γ-yttrium disilicate by PBE → volumetric mass density 3.958 g/cc, mean nearest-neighbour distance 1.755 Å, length of lattice vector a 4.752 Å, cell length b 10.91 Å, c-axis lattice parameter 5.636 Å, conventional unit cell angle β 96.19 deg [experimental value: density 4.04 g/cm³ (γ, theoretical (X-ray) density)]
Ru$_{4}$N (ruthenium nitride) (Pm-3m) by PBEsol → volumetric mass density 11.34 g/cc, mean nearest-neighbour distance 2.135 Å, length of lattice vector a 3.943 Å, average first-shell bond length around the Ru site 2.516 Å
ordered Al$_{0.5}$Sc$_{0.5}$N (C2/m) by PBE → volumetric mass density 4.105 g/cc, mean nearest-neighbour distance 2.107 Å, length of lattice vector a 10.12 Å, cell length b 3.048 Å, c-axis lattice parameter 5.317 Å, conventional unit cell angle β 99.47 deg
orthorhombic magnesium silicon nitride by PBEsol → volumetric mass density 3.132 g/cc, mean nearest-neighbour distance 1.827 Å, length of lattice vector a 5.276 Å, cell length b 6.472 Å, c-axis lattice parameter 4.994 Å, mean distance between the magnesium site and the 4 closest atoms 2.093 Å [experimental value: density 3.12 g/cm³ (X-ray density, X-ray powder diffraction), a = 5.272, b = 6.473, c = 4.986 Å (300 K, time-of-flight neutron powder diffraction, on the paper's own axes)]
HfNbN$_{2}$ (hafnium niobium nitride) (P4/mmm) by PBE → volumetric mass density 11.04 g/cc, mean nearest-neighbour distance 2.238 Å, length of lattice vector a 3.165 Å, c-axis lattice parameter 4.494 Å, mean distance between the niobium site and the 6 closest atoms 2.241 Å
Li$_{2}$ZnHfH$_{8}$ (lithium zinc hafnium hydride) (P-1), under 5 GPa by PBEsol → volumetric mass density 4.644 g/cc, mean nearest-neighbour distance 1.795 Å, mean distance between the hafnium site and the 9 closest atoms 1.968 Å
In$_{2}$GaBN$_{4}$ (Cm) by PBE → volumetric mass density 6.269 g/cc, mean nearest-neighbour distance 1.815 Å, length of lattice vector a 11.67 Å, cell length b 3.244 Å, c-axis lattice parameter 5.680 Å, conventional unit cell angle β 115.5 deg
copper(I) fluoride (CuF) (P6$_{3}$mc) by r²SCAN → volumetric mass density 6.045 g/cc, mean nearest-neighbour distance 1.910 Å, length of lattice vector a 2.788 Å, c-axis lattice parameter 6.737 Å, minimum pair distance r$_{min}$ around Cu sites 1.910 Å